{"compound": "AgIO3", "space_group": "Pca21", "method": "DFT-r2SCAN", "formation enthalpy [eV atom⁻¹]": -0.32, "observed": "formation enthalpy -171 kJ/mol, or -0.355 eV per atom (at 298 K, from a thermochemical table)"}
{"compound": "CaAl2Si2O7(OH)2·H2O", "space_group": "Cmcm", "method": "B3LYP", "lattice parameter a [Å]": 5.878, "b-axis lattice constant [Å]": 8.902, "c-axis length [Å]": 13.208, "observed": "a = 5.85, b = 8.79, c = 13.122 Å (295 K, diffraction, on the paper's own axes)"}
{"compound": "C14 ScFe₂", "method": "RPBE", "lattice parameter a [Å]": 4.984, "c-axis length [Å]": 8.159, "observed": "a = 4.953, c = 8.093 Å (C14 MgZn2 type, polycrystal, X-ray diffraction)"}
{"compound": "Ni₃TeO₆", "space_group": "R3", "method": "revPBE+D3", "remark": "D3 may have made this false", "volume [Å³ per atom]": 10.5, "observed": "volume 10.37 Å³/atom (292 K, diffraction)"}
{"compound": "NdFeO₃ perovskite", "method": "r2SCAN+D4", "remark": "in its own antiferromagnetic order; 4f moments left out", "net magnetization [μB/atom]": 0.00}
{"compound": "Tl₃CuNb₂Se₁₂", "space_group": "P2₁/c", "method": "BLYP", "remark": "it relaxed far from the starting structure", "formation enthalpy [eV atom⁻¹]": -0.48}
{"compound": "SnF4", "space_group": "I4/mmm", "method": "revPBE+D3", "formation enthalpy [eV atom⁻¹]": -2.30, "observed": "formation enthalpy -1171 kJ/mol"}
{"compound": "K₂Ce(PO₄)₂", "space_group": "I4₁/amd", "method": "DFT-PBE", "c-axis length [Å]": 17.946, "observed": "a = 7.032, c = 16.68 Å (diffraction)"}
{"compound": "B1 LiH", "method": "r2SCANh", "Debye temperature (ΘD) [K]": 1197, "observed": "Debye temperature 1190 K (calorimetric, 7Li isotope, low-temperature value)"}
{"compound": "cassiterite (SnO₂)", "method": "DFT-HSE06", "remark": "of the electrons alone, at long wavelengths", "index of refraction (n)": 1.97, "double refraction": 0.0927, "observed": "refractive index 2 (mean index), size of the birefringence 0.097 (cassiterite (rutile), at 589 nm)"}
{"compound": "InGaO₃ II", "method": "r2SCAN+D3", "formation enthalpy [eV atom⁻¹]": -2.01}
{"compound": "diopside (CaMgSi2O6)", "space_group": "C2/c", "method": "BEEF-vdW", "formation enthalpy [eV atom⁻¹]": -2.96, "observed": "formation enthalpy -3200.6 kJ/mol (diopside, 298 K, assessed for consistency with phase equilibria)"}